How well do first-principles methods describe double perovskite Sr2YTaO6?

### Volume
| source | value | notes |
|---|---|---|
| expt. | 14.04 Å³/atom | 293 K, diffraction |
| r2SCANh | 14.01 Å³/atom | calculated |
| r2SCAN+D4 | 14.01 Å³/atom | calculated |
| LDA | 13.49 Å³/atom | calculated |
| r2SCAN+rVV10 | 13.97 Å³/atom | calculated |
| r2SCAN0 | 13.9 Å³/atom | calculated |
| PBE | 14.36 Å³/atom | calculated |
| PBEsol | 13.88 Å³/atom | calculated |
| r2SCAN | 14.09 Å³/atom | calculated |
| RPBE | 14.76 Å³/atom | calculated |
| r2SCAN+D3(BJ)-ATM | 14 Å³/atom | calculated |
| HSE06 | 14.03 Å³/atom | calculated |
| PET-OMat-S (machine-learned potential) | 14.39 Å³/atom | calculated |
| revPBE | 14.65 Å³/atom | calculated |
| PBE0 | 14.03 Å³/atom | calculated |

### Band gap
| source | value | notes |
|---|---|---|
| expt. | 4.7 eV | powder, diffuse reflectance |
| r2SCAN+D3 | 4.45 eV | calculated |
| GW (G0W0@r2SCAN) | 6.15 eV | calculated |
| r2SCANh | 5.31 eV | calculated |
| DSH | 6.61 eV | calculated |
| r2SCAN+rVV10, corrected for spin-orbit coupling | 4.38 eV | calculated |
| LDA | 3.77 eV | calculated |
| PBE0 | 6.26 eV | calculated |
| HSE06+D3 | 5.58 eV | calculated |
| HSEsol | 5.49 eV | calculated |
| r2SCAN | 4.43 eV | calculated |
| PBEsol | 3.90 eV | calculated |
| HSE06 | 5.50 eV | calculated |
| r2SCAN+rVV10 | 4.43 eV | calculated |
| PBE | 3.90 eV | calculated |